Computed values

Compound; Symmetry; Case; Theory; Remark; Calculated minimum direct band gap [eV]; expt.
ordered MoS1.5Se0.5; C2/m; nanosheet, 2-layer slab; HSE06@PBE; -; 2.069; -
stishovite (SiO2); P42/mnm; (110) surface, 11.9 Å film; HSE06@PBE; -; 5.832; bulk SiO2 (P42/mnm): optical gap = 8.75 eV (single crystal, 290 K, optical absorption threshold)
Mg3Zn2CdO6(10-10) surface; P31m; 5.0 Å thick; HSEsol; -; 3.556; -
BaPbS2(11-20) surface; R-3m; 8.7 Å thick; HSE06@PBE; -; 2.840; -
NaNbO3; R3c; -; HSE06@PBE; -; 4.634; NaNbO3 (Pbcm): smallest direct gap = 4.45 eV (295 K, spectroscopic ellipsometry)
cubic diamond (C); -; (110)-oriented surface, 3.8 Å layer with hydrogen surface passivation; DFT (r2SCAN); -; 3.209; bulk C (diamond, Fd-3m): smallest direct gap = 7.3 eV
Ga3AlAs2P2(010) surface; Cm; 5.9 Å thick; HSE06@PBE; -; 1.189; -
tetragonal HfO2(100) surface; -; 3.5 Å thick; HSE06@PBE; -; 5.754; bulk HfO2 (monoclinic, P21/c): smallest direct gap = 5.61 eV (powder, 300 K, diffuse reflectance)
rocksalt CsI(110) surface; -; 5.4 Å thick; SCAN; -; 4.494; bulk CsI (Pm-3m): band gap = 6.2 eV
greenockite (CdS); -; (11-20)-oriented surface, 6.3 Å thick; PBE0@PBE; -; 3.616; bulk CdS (P63mc): band gap = 2.5 eV
InGaAsSb(11-20) surface; R3m; 4.4 Å thick; DFT (PBE); -; 1.452; -
Cs2PdF6; Fm-3m; -; DFT (PBE); -; 2.371; -
TaNbO5; P21/m; -; HSE06@PBE; -; 4.643; -
Mg5ZnO6(010) surface; Cmmm; 19.0 Å thick; hybrid DFT (HSE06); -; 4.980; -
tetragonal SrHfO3(100) surface; -; 8.6 Å thick; DFT (PBE); -; 3.879; SrHfO3 (Pnma): band gap = 6.1 eV (film, spectroscopic ellipsometry)
Sb2Se2Te; R3m; sheet, 2 layers; r2SCAN+D3(BJ); -; 0.504; -
rocksalt AgCl(001) surface; Fm-3m; 14.0 Å thick; GLLB-SC; -; 3.869; bulk AgCl (Fm-3m): smallest direct gap = 5.1 eV (roughly, at an unstated temperature, from the absorption edge)
SnF2(111) surface; Fm-3m; 13.4 Å thick; DFT (PBEsol); doubtful; 3.569; -
LiGaS2; R3m; (11-20) surface, 9.0 Å film; DFT (PBE); -; 2.007; bulk LiGaS2 (Pna21): band gap = 3.93 eV (300 K, optical absorption)
CaZnO2(11-20) surface; R-3m; 8.0 Å thick; BLYP+D3; -; 1.506; -
orthorhombic GeS; -; nanosheet, 1L; optB86b-vdW; -; 1.679; bulk GeS (Pnma): smallest direct gap = 1.6 eV (single crystal, room-temperature absorption)
ordered Ga0.5Al0.5N; -; (11-20) thin film, ~8 Å thick, outermost Ga replaced by In; HSE06@PBE; -; 2.428; -
CdBrI; P3m1; -; HSE06@PBE; -; 3.039; -
YInScAlN4; Cm; (010) surface, 8.8 Å film; HSEsol; -; 2.238; -